K2CaH3F [Immm], +1% biaxial strain in the (001) plane, other dimensions held by DFT (r2SCAN) -> strain energy 0.899 meV atom⁻¹, mean biaxial stress (tension positive) 0.725 GPa
GaZn2Sc3 [No. 164], under biaxial strain of -0.8% in the (0001) plane by v2-sregTM -> average DOS within approximately ±0.2 eV of the Fermi level 0.735 states/eV per atom
Ni4FeGe3 [No. 123] by PET-OMat-S (machine-learned potential) -> lowest zone-centre optic mode frequency (negative when imaginary) 36.18 cm-1
YAgSe2 [P-421m] by PET-MAD-S 1.6 (machine-learned potential) (remark: without LO-TO splitting) -> highest Γ-point phonon frequency 202 cm-1
VHfSi2O7 [No. 5], at 4.5 GPa by DFT (r2SCAN) -> total magnetic moment per atom 0.27 μB/atom
ditin trisulfide [No. 12] by hybrid DFT (HSE06) -> calculated energy gap 0.00 eV [measured: Sn2S3 (Pnma): band gap = 1.15 eV (powder, optical measurement)]
LaYPtRh [Amm2] by r²SCAN+SOC -> average DOS within approximately ±0.2 eV of the Fermi level 0.501 states/eV per atom, ⟨v_F⟩ 4.849 10⁵ m/s
MgSrAsBr [No. 129] by DFT (PBEsol) -> lowest zone-centre optic mode frequency (negative when imaginary) 37.99 cm-1, ε_∞ (isotropic average) 7.435, isotropically averaged refractive index n(λ → ∞) 2.727, double refraction (n_e − n_o) -0.352
Ca3Sn2PbTe6 [C2/m] by DFT (r2SCAN) -> lowest zone-centre optic mode frequency (negative when imaginary) -35.19 cm-1
NbTiSe4 [No. 10] by optB88-vdW -> V/N 22.6 A^3/atom
L12 Pd3Fe, at 2.5 GPa by r²SCAN+SOC -> average DOS within approximately ±0.2 eV of the Fermi level 0.639 states/eV per atom, maximum local spin moment 3.491 μB, maximum absolute site-resolved orbital moment m_orb 0.060 μB [measured: Pd3Fe (Pm-3m) at ambient pressure: ordered moment = 3 μB (for Fe, atomically ordered, neutron diffraction)]
AlGa3BP5 [No. 160] by DFT (r2SCAN) (remark: without LO-TO splitting) -> highest Γ-point phonon frequency 709 cm-1
Al4Cu3Ti [No. 123], lattice parameters set to TiCu3Zn4 values by DFT (PBEsol) -> average DOS within approximately ±0.2 eV of the Fermi level 0.571 states/eV per atom
ordered Sn0.5Ge0.5O2 [No. 18] by DFT (PBEsol) -> calculated energy gap 1.38 eV
ordered Zr1.5Ti1.5Te2 [No. 38], -1% axial strain in the [100] direction by HSE06+D3(BJ) (remark: doubtful) -> average DOS within approximately ±0.2 eV of the Fermi level 0.304 states/eV per atom
AsNS2F6 [No. 12] by rVV10 -> V/N 15.6 A^3/atom
ordered Ge0.25Si0.75 [No. 115], under biaxial strain of +0.75% in the (001) plane by DFT-LDA -> calculated energy gap 0.38 eV
Mo2VTa [No. 65] by PET-OMat-S (machine-learned potential) -> compression modulus 220 GPa
MgCa2TeO6 [No. 12] by DFT (PBEsol) -> lowest zone-centre optic mode frequency (negative when imaginary) 90.71 cm-1, ε_∞ (isotropic average) 3.731, isotropically averaged refractive index n(λ → ∞) 1.932
Cd2MgSTe2 [No. 5] by DFT (r2SCAN) -> calculated energy gap 0.86 eV
delafossite silver aluminum oxide [No. 166] by hybrid DFT (HSE06) -> calculated energy gap 2.83 eV [measured: optical gap = 3.6 eV (powder, diffuse reflectance)]
AuCa2O2Cl [No. 166] by HSE06+BSE -> lowest direct exciton binding energy 0.910 eV, first bright exciton energy E_X 3.318 eV, n(589 nm) with excitonic effects 2.171
NaAlSe2 [C2], +2.4% uniaxial strain along [010], other dimensions held by DFT (PBEsol) -> static relative permittivity 4.8
Be3CdS2Te2 [No. 6] by DFT (r2SCAN) (remark: without LO-TO splitting) -> highest Γ-point phonon frequency 570 cm-1
Pb3CGe2 [No. 119] by DFT (PBEsol) -> compression modulus 52 GPa
SnCdSr4P2As2 [No. 6] by MACE-MPA-0 (machine-learned potential) -> ΔH_f -0.85 eV atom⁻¹
GaNi2Co [No. 123] by r²SCAN+SOC -> total magnetic moment per atom 0.54 μB/atom
In2SnTeO8 [Cmmm], at 4 GPa by mBJ -> calculated minimum direct band gap 2.841 eV
SrZrO3 [Pnma], +4.5% shear strain between [010] and [100] by DFT (r2SCAN) -> strain energy 8.240 meV atom⁻¹, shearing stress 4.219 GPa
C54-titanium disilicide, under biaxial strain of -3.6% in the (001) plane by AM05 -> average DOS within approximately ±0.2 eV of the Fermi level 0.363 states/eV per atom, strain energy 46.49 meV atom⁻¹, mean biaxial stress (tension positive) -16.48 GPa
MoNbTa [No. 74] by OFR2 (remark: doubtful: it includes the strain energy of another functional's geometry) -> ΔH_f 0.03 eV atom⁻¹
MgSrO4 [No. 5] by vdW-DF2 -> V/N 13.1 A^3/atom